First-principles data

Crystal, Space group, Case, experiment, Theory, Remark, V/N [Å3/atom]
hexagonal Ir7Mo, P-6m2, -, -, PET-OMat-S (machine-learned potential), -, 14.6
Fe6GeO8, Fm-3m, at 6 GPa, -, r2SCAN, -, 11.6
monoclinic VMnCl4I2, C2/m, -, -, rVV10, -, 27.5
monoclinic SrBaO4, C2/m, -, -, PBEsol+D3(BJ), -, 15.0
monoclinic Zn8Ag2AuCu3, Pm, 5 GPa, -, PET-MAD-S 1.6 (machine-learned potential), "doubtful: the cells may differ in a second way, such as a distortion that only some of them made, so their differences needn't come from the stated change", 13.5
Na2IrF6, P-31m, -, -, HSE06, -, 13.6
TiCo2Al, P4/mmm, -, -, HSE12, -, 11.9
orthorhombic Mo2SSe3, Pmn2_1, -, -, rev-vdW-DF2, -, 19.9
orthorhombic Zn4NiPtScLa, Amm2, -, -, HSE06, -, 18.2
monoclinic Sn2ZrHfO8, Pm, -, -, SevenNet-l3i5 (machine-learned potential), -, 12.2
rhombohedral Pd3Si4, R-3m, (0001)-plane biaxial strain: -2.4%, -, PET-MAD-S 1.6 (machine-learned potential), -, 15.4
orthorhombic W3SeS, Cmcm, -, -, rev-vdW-DF2, -, 17.4
cubic niobium(II) oxide (NbO), Pm-3m, -, volume = 12.44 Å³/atom (diffraction), HSE06, -, 12.3
monoclinic OsMnSi2, P2_1, -, -, PET-OMat-S (machine-learned potential), -, 12.7
trigonal Pb2NaRbSb2, P3m1, -, -, PBEsol, -, 35.7
Ni12AlP3, P4/mmm, -, -, PBEsol, -, 10.4